{"formula": "cubic perovskite calcium stannate", "xc": "HSE06@PBE", "computed bandgap energy [eV]": 3.06, "measured": "CaSnO3 (perovskite, Pnma): optical gap 4.44 eV"}
{"formula": "SrPbF4", "sg": "R-3m", "case": "-1% biaxial strain in the (0001) plane", "xc": "HSE06@PBE", "computed bandgap energy [eV]": 5.91}
{"formula": "BaCuTeF", "sg": "P4/nmm", "xc": "PBE0", "computed bandgap energy [eV]": 2.58, "measured": "band gap 2.3 eV"}
{"formula": "K2TaNbO6", "sg": "R3m", "xc": "DFT-PBE", "computed bandgap energy [eV]": 2.28, "measured": "KTa0.5Nb0.5O3 (alloy): band gap 3.6 eV"}
{"formula": "HfTa2NbC4", "sg": "P2/m", "case": "+1.5% shear strain between [010] and [001]", "xc": "DFT-PBEsol", "computed bandgap energy [eV]": 0.00}
{"formula": "4H-silicon", "case": "(11-20) plane strained biaxially by +3%", "xc": "GW (G0W0 from PBE)", "computed bandgap energy [eV]": 0.80, "measured": "unstrained Si (phase not stated): band gap 1.12 eV (near room temperature)"}
{"formula": "KLaSn2O6", "sg": "P4/mmm", "case": "starting from the P4/mmm structure", "xc": "DFT-r2SCAN", "computed bandgap energy [eV]": 2.28}
{"formula": "ZnPtF6", "sg": "R-3", "xc": "HSE06@PBE", "computed bandgap energy [eV]": 4.34}
{"formula": "LiMn6In3Sb3", "sg": "P-6m2", "xc": "DFT-PBE", "computed bandgap energy [eV]": 0.00}
{"formula": "Si8Ge7C", "sg": "F-43m", "case": "(001) plane strained biaxially by -1%", "xc": "DFT-PBEsol", "computed bandgap energy [eV]": 0.00}
{"formula": "h-boron nitride", "case": "ε_[1-100] = +2%, uniaxial", "xc": "GW (G0W0 from PBE)", "computed bandgap energy [eV]": 4.97, "measured": "unstrained BN (hexagonal, P63/mmc): band gap 5.96 eV (indirect)"}
{"formula": "Y6ScInN8", "sg": "R-3m", "case": "-3% biaxial strain in the (10-10) plane", "xc": "DFT (LDA)", "computed bandgap energy [eV]": 0.15}